DFT results

TbO3H3 (P2/m) | r2SCAN meta-GGA | cell volume per atom 13.5 Å³ per atom [experiment: TbO3H3 (P63/m): volume = 8.86 Å³/atom (diffraction)]
BaAg2SiTe4 (I222) | r2SCAN+rVV10 | shear modulus of elasticity 12.8 GPa | Young's modulus 33.9 GPa
Pd5Tl (P-62m) | r2SCAN meta-GGA | calculated density 12.75 g/cm3 | formation energy ΔEcp relative to the most competing phases 14 meV/atom | cohesive energy of the solid 3.91 eV/atom | total DOS at the Fermi energy 0.74 per eV per atom
CsRb2AuN6 (P4/nbm) | r2SCAN+rVV10 | cell volume per atom 22.4 Å³ per atom
RuMgPu2 (I4/mmm) | DFT (PBE) | E_f 0.12 eV/atom
FeTcI6 (Pm) | r2SCAN+rVV10 | magnetization M 0.00 Bohr magnetons per atom
Pt3Rb2Se4 (Fmmm) | DFT (PBE) | cell volume per atom 29.2 Å³ per atom
BiTlO2 (R-3m) | HSE06 hybrid DFT | calculated Eg (direct) 0.29 eV
In2BaPo4 (Cccm) | r2SCAN meta-GGA | calculated density 6.88 g/cm3 | formation energy ΔEcp relative to the most competing phases -33 meV/atom | cohesive energy of the solid 3.01 eV/atom
MnCoN2 (P-4m2) | r2SCAN meta-GGA | calculated density 5.75 g/cm3 | formation energy ΔEcp relative to the most competing phases 58 meV/atom | cohesive energy of the solid 4.62 eV/atom | total DOS at the Fermi energy 0.21 per eV per atom
Se3Br2 (C2/m) | rev-vdW-DF2 | magnetization M 0.00 Bohr magnetons per atom
SrNi3O6 (R-3c) | r2SCAN+U | calculated Eg (direct) 1.09 eV
InPr3O (Pm-3m) | DFT (PBE) | E_f -1.37 eV/atom
Cr2ZnF6 (P21/c) | r2SCAN meta-GGA | maximum on-site magnetic moment 3.09 Bohr magnetons | spontaneous magnetization 0.00 T | energy advantage of parallel spin alignment over the best alternative arrangement -1 meV per magnetic atom
Mn7Cs2As4Te2 (Fmm2) | r2SCAN+rVV10 | cell volume per atom 25.8 Å³ per atom
Eu2CaH6 (P-62m) | r2SCAN meta-GGA | magnetization M 1.56 Bohr magnetons per atom